{"formula": "Ca0.75Ba0.25F2", "sg": "Pnma", "case": "random alloy", "xc": "r2SCAN", "volume per atom [A^3/atom]": 14}
{"formula": "Zn0.75Ni0.25O", "sg": "P63mc, #186", "case": "random solid solution", "xc": "r2SCAN", "volume per atom [A^3/atom]": 12}
{"formula": "Cu3 O5 Sr2", "sg": "Immm, #71", "xc": "r2SCAN", "volume per atom [A^3/atom]": 12}
{"formula": "LuNb0.35Ta0.65O4", "sg": "C2/c, #15", "case": "random solid solution", "xc": "r2SCAN", "volume per atom [A^3/atom]": 12}
{"formula": "Ho1 S1", "sg": "Fm-3m, #225", "experiment": "volume = 20.10 Å³/atom (diffraction)", "xc": "r2SCAN", "volume per atom [A^3/atom]": 20}
{"formula": "CaBi2O4", "sg": "C2/m", "xc": "r2SCAN", "volume per atom [A^3/atom]": 17}
{"formula": "As1 Ba1 Sr1", "sg": "P3m1, #156", "xc": "r2SCAN+rVV10", "volume per atom [A^3/atom]": 49}
{"formula": "La0.625Y0.375ScO3", "sg": "Pnma", "case": "random alloy", "xc": "r2SCAN", "volume per atom [A^3/atom]": 13}